At the r²SCAN+D3(BJ) level, fcc gold (uniaxially strained by -1.2% along [110]) shows a volume of 17.2 Å³ per atom. In the lab, unstrained Au (Fm-3m) shows a volume of 16.88 Å³/atom (293 K, diffraction).
At the HSE06+D3 level, C6H8O4 (P-1) shows a volume of 9.1 Å³ per atom. In the lab, C6H8O4 (P-1) shows a volume of 9.30 Å³/atom (150 K, diffraction).
According to PET-OMat-S+D3(BJ) (machine-learned potential), C10H16N4O4 (P2_1/c) (2 GPa) has a volume of 8.5 Å³ per atom. Measurements on C10H16N4O4 (P21/c) at ambient pressure find a volume of 9.65 Å³/atom (diffraction).
At the PBEsol level, Mn2AlIn (P4/mmm) shows a volume of 14.6 Å³ per atom.
At the mBEEF level, USAs (P4/nmm) shows a volume of 20.7 Å³ per atom. In the lab, it shows a volume of 20.41 Å³/atom (diffraction).
At the HSE06+D3 level, SnSSe (Pmn2_1) shows a volume of 25.1 Å³ per atom.
According to SevenNet-l3i5 (machine-learned potential), PAuF6 (Fm-3m) has a volume of 18.5 Å³ per atom.
According to BEEF-vdW, TaHfBa2O6 (P4/mmm) ((110) plane strained biaxially by +1%) has a volume of 14.7 Å³ per atom.
According to r²SCAN, HgPb2S3 (I4/mmm) has a volume of 25.5 Å³ per atom.
At the r²SCAN level, TaO (P4/nmm) shows a volume of 11.5 Å³ per atom. Experiment gives TaO (Fm-3m) a volume of 10.81 Å³/atom (diffraction).
According to r²SCAN, Y2Pt6Al (C2/m) has a volume of 18.0 Å³ per atom.
At the r²SCAN level, RbCl2 (I4/mmm) shows a volume of 35.3 Å³ per atom.
At the r²SCAN level, gamma''-Ni3Nb ((001) plane strained biaxially by +0.75%) shows a volume of 12.1 Å³ per atom. In the lab, unstrained Ni3Nb (I4/mmm) shows a volume of 12.14 Å³/atom (diffraction).
According to r²SCAN+D3(BJ), C18H8B2N4O4 (P-1) (3 GPa) has a volume of 9.5 Å³ per atom. Experiment gives C18H8B2N4O4 (P-1) at ambient pressure a volume of 11.64 Å³/atom (173 K, diffraction).
At the vdW-DF3-opt1 level, CBrN (P4/nmm) shows a volume of 21.3 Å³ per atom.
At the PBEsol level, Ba3OS2 (P-3m1) (ordered P-3m1 structure with 33% unlike-atom pairs) shows a volume of 27.6 Å³ per atom.
According to GAM, CrNa3H6 (C2/m) has a volume of 12.1 Å³ per atom.
According to rev-vdW-DF2, Bi2SrS4 (R-3m) (ordered R-3m structure with 20% unlike-atom pairs) has a volume of 26.2 Å³ per atom.
At the r²SCAN+D3(BJ) level, 1T-titanium disulphide (uniaxially strained by +1% along [0001]) shows a volume of 19.2 Å³ per atom. In experiments on unstrained TiS2 (P-3m1), the volume is 19.14 Å³/atom (diffraction).
At the LDA level, SnZr2 (P6_3/mmc) shows a volume of 21.0 Å³ per atom.
According to PBEsol, UMn2 (Imma) has a volume of 13.6 Å³ per atom. As measured, UMn2 (Imma) has a volume of 15.13 Å³/atom (diffraction).
According to r²SCAN, LiGeP (R3m) has a volume of 18.9 Å³ per atom.
At the PBEsol level, Ag2GeSiTe4 (Fmm2) (uniaxially strained by -2% along [001]) shows a volume of 29.4 Å³ per atom.
At the PET-OMAD-S (machine-learned potential) level, AgCd2GaSe4 (Cm) shows a volume of 26.3 Å³ per atom.